r²SCAN gives the (111) Ru$_2$ZrAl surface [#123] an electron work function of 4.4 eV.
r²SCAN predicts that Dy$_3$SbO$_6$ [#199] has a B$_0$ of 123 GPa.
Experiment gives HfN (Fm-3m) a volume of 11.53 Å³/atom (diffraction). r²SCAN predicts that HfN [P63/mmc] (no spin) has a V/N of 12 Å³ per atom.
r²SCAN gives Hf$_6$Pd$_{16}$Ga$_7$ [#225] a theoretical density of 11.69 g/cc, an energy relative to competing phases of 34 meV/atom, a crystal binding energy relative to isolated atoms of 5.01 eV/atom and a N(E$_F$) of 0.52 per eV per atom.